Calculations on Hf4Sb2H (I4mm) with r2SCAN yield a mean atomic volume of 18.9 Å^3/atom.
Calculations on Os2YB2 (Fddd) with r2SCAN yield a mean atomic volume of 14.6 Å^3/atom.
With r²SCAN+rVV10, we obtain for LiOsWO6 (P21/c) a mean atomic volume of 10.3 Å^3/atom.
With r²SCANh, we obtain for Pb2SrTeO6 (Fm-3m) a mean atomic volume of 15.2 Å^3/atom.
Calculations on BaZnC2O6 (P212121) with r²SCANh yield a mean atomic volume of 13.0 Å^3/atom.
Calculations on PdLaAs (P63/mmc) with r²SCAN+rVV10 yield a mean atomic volume of 22.1 Å^3/atom.
With r²SCAN+D4, we obtain for PtTeCl (P21/c) a mean atomic volume of 25.1 Å^3/atom.
With r2SCAN, we obtain for Ga4Ni2Co5Nb4 (I-42m) a mean atomic volume of 13.6 Å^3/atom.
With r2SCAN, we obtain for MoTiF6 (P21/c) a mean atomic volume of 13.8 Å^3/atom.
Calculations on IrNiBa2O6 (Fm-3m) with PBE yield a mean atomic volume of 13.2 Å^3/atom.
With r2SCAN, we obtain for Mn4Sr2GeP3 (C2/m) a mean atomic volume of 19.8 Å^3/atom.
Calculations on MoF3 (R-3c) with PBE yield a mean atomic volume of 16.0 Å^3/atom. Experimentally, it has a volume of 14.10 Å³/atom (diffraction).